First-principles data

When Sr2ZnAsPO8 (space group R3m) is calculated with DFT (PBEsol), the volume is 12.5 Å³ per atom.

When the Zr-Ni-Zn compound ZrNi6Zn (space group #187) is calculated with SevenNet-l3i5 (machine-learned potential), the volume is 12.3 Å³ per atom.

When the cobalt ruthenium arsenide CoRuAs (space group #216) is calculated with r2SCAN meta-GGA, the calculated band gap Eg is 0.00 eV.

We ran DFT (PBEsol) on the Y-Hf-Rh compound Y2Hf2Rh3 (space group #166) and found that its volume is 20.7 Å³ per atom.

When C5H4N2O3S2 (space group #2) (P = 0.5 GPa) is calculated with PET-MAD-S 1.6+D3(BJ) (machine-learned potential) (remark: doubtful: it relaxed to a cell whose proportions differ from the given one's by over 8%), the frequency of the lowest Γ-point optical mode (negative values denote imaginary frequencies) is 65.25 1/cm.

We ran r2SCAN meta-GGA on the mercury lead tin selenide Hg2Pb2SnSe5 (space group #139) (P = 4 GPa) and found that its length of lattice vector a is 4.150 angstrom, its unit cell dimension c is 29.10 angstrom, its density is 8.808 g/cm³, its average nearest-neighbour interatomic distance is 2.873 angstrom and its mean distance d_avg of the 6 nearest atoms from the Hg site is 2.915 angstrom.

When A15 Mo3Sn (space group Pm-3n) is calculated with optB86b-vdW, the calculated band gap Eg is 0.00 eV.

When C4H4GaI3N2 (space group #2) ((001)-plane biaxial strain: +1.6%) is calculated with DFT-LDA (remark: doubtful), the hole effective mass (harmonic mean over directions) is 2.295 mₑ.

We ran MN15 on KGaC2O6 (space group R-3) and found that its calculated band gap Eg is 8.21 eV.

We ran r2SCAN meta-GGA on Pd2CuGe (space group Pmmn) (on the lattice of Pd2CuSn) and found that its near-Fermi-level density of states (DOS, window half-width ≈ 0.4 eV) is 0.453 states/eV per atom.

We ran rVV10 on C6H6O4 (space group #4) (P = 4 GPa) and found that its volume is 7.9 Å³ per atom. Experimentally, C6H6O4 (P21) at ambient pressure has a volume of 9.73 Å³/atom (173 K, diffraction).

When the Ir-Co-Al compound Ir2CoAl3 (space group #123) is calculated with r2SCAN-L, the ΔHf is -0.88 eV atom⁻¹.